Computed values

Within r²SCAN, ScPd2Zn (space group Fm-3m) is found to have a formation energy of -0.80 eV/atom.
Within HSE06, ZnHfN2 (space group P3m1) is found to have a formation energy of -1.06 eV/atom.
Within r²SCAN, ZrPd2Si2 (space group I4/mmm) is found to have a volume of 15.8 Å³/atom.
Within r2SCAN+U, vanadium tetrafluoride (space group Ima2) is found to have a volume of 17.9 Å³/atom. When VF4 (P21/c) is measured, the volume is 12.83 Å³/atom (diffraction).
La2CoSn4 (space group P-1) was studied in r²SCAN, where its formation energy equals -0.63 eV/atom.
BGGS (space group P1) was studied in r2SCAN+rVV10, where its volume equals 23.1 Å³/atom.
MgMn2O4 (space group P4122) was studied in r²SCAN (remark: the magnetic order is undecided), where its largest atomic moment equals 3.86 μB, its magnetisation equals 0.32 T and its lead of parallel spins over the best other order equals -36 meV per magnetic atom. As measured, MgMn2O4 (phase not stated) has a saturation moment per atom of 0.029 μB (4.2 K, approximate).
Within r2SCAN linear response, Sr2CrO3 (space group Immm) (transition: Néel) is found to have a Curie-Weiss temperature by linear response of -690 K, a magnon bandwidth by linear response of 107 meV and a magnon speed by linear response of 48.3 km/s.
La2SiO4Se (space group P2/c) was studied in GGA-PBE, where its net magnetic moment equals 0.00 μB/atom.
Within HSE06, CsAgAu2S2 (space group C2/m) is found to have a calculated least direct gap of 2.45 eV.
Within r²SCAN, Ra2YInO5 (space group Ima2) is found to have a formation energy of -2.78 eV/atom.
Within GGA-PBE, TiNbInB2 (space group P3m1) (spin-unpolarized) is found to have a density of 6.86 g/cm³, a cohesive energy of 6.08 eV/atom and a states at Fermi level of 0.39 per eV per atom.
K2Fe2O(AsO4)2 (space group P-1) was studied in r2SCAN+U, where its density equals 3.82 g/cm³.
Tl3CrBrCl4 (space group I4/mcm) was studied in r2SCAN+U+rVV10, where its largest atomic moment equals 3.33 μB, its magnetisation equals 0.00 T and its lead of parallel spins over the best other order equals -3 meV per magnetic atom.
Ba2CaAs2 (space group Ibam) was studied in GGA-PBE, where its volume equals 36.1 Å³/atom.
Within r2SCAN+U, CsFeSiO4 (space group F-43m) is found to have a calculated band gap of 3.33 eV.